Computed values

TaMo2 (P-3m1) / DFT (LDA) / volume 16 Å³ per atom
InGaAlP3 (P3m1), +1.6% uniaxial strain along [0001] / DFT-PBEsol / volume 22 Å³ per atom
zinc-blende aluminium arsenide (F-43m), +3% uniaxial strain along [110], other dimensions held / DFT-PBEsol / calculated smallest direct gap 1.528 eV [expt.: unstrained AlAs (zincblende, F-43m): smallest direct gap 3.14 eV (300 K, transmission)]
delta-titanium mononitride, -2.4% uniaxial strain along [110] / MEAM (force field) (remark: without LO-TO splitting) / top optical phonon 570 cm⁻¹
hexagonal close-packed yttrium / DFT-PBE / density of states within about 0.2 eV of the Fermi level 1.986 states/eV per atom
half-Heusler hafnium nickel stannide, at 8 GPa / DFT-PBEsol / lowest optical phonon at the zone centre (negative if imaginary) 188.8 cm⁻¹ / mean lattice thermal conductivity at 300 K 24.11 W/(m K) / mean lattice thermal conductivity at 300 K with a single isotope of each element 25.02 W/(m K) [expt.: HfNiSn (F-43m) at ambient pressure: thermal conductivity 12 W/(m K) (300 K)]
rutile iridium dioxide, at 6 GPa / DFT (r2SCAN) / density of states within about 0.2 eV of the Fermi level 0.457 states/eV per atom
Y3ScNi4Bi4 (P-43m) / PET-OMAD-S (machine-learned potential) / bulk modulus 86 GPa
InAlP2 (P-4m2) / DFT-PBEsol / bulk modulus 76 GPa
NbRuSi (F-43m) / PET-OMAD-S (machine-learned potential) / longitudinal speed of sound in a polycrystal 5.679 km/s / transverse speed of sound in a polycrystal 2.241 km/s / elastic Debye temperature 296.1 K
SiC (P3m1) / GW (G₀W₀@PBE) / calculated smallest direct gap 3.843 eV [expt.: SiC (cubic, F-43m): smallest direct gap 6.0 eV (300 K)]
Cu3AsS4 (I-42m) / DFT (r2SCAN) / lowest optical phonon at the zone centre (negative if imaginary) 74.95 cm⁻¹
AgCuPt (F-43m) / PET-OMat-S (machine-learned potential) / bulk modulus 118 GPa
Hf2ZrTiN4 (P4mm) / r²SCAN+SOC / calculated band gap 0.0 eV
CrC2 (P6222) / SevenNet-l3i5 (machine-learned potential) (remark: doubtful: it relaxed to a cell whose proportions differ from the given one's by over 8%) / volume 8 Å³ per atom
cubic boron monoarsenide (F-43m), -1.5% biaxial strain in the (001) plane / PET-OMat-S (machine-learned potential) / energy relative to the unstrained cell 6.164 meV/atom / mean in-plane stress, positive in tension -4.729 GPa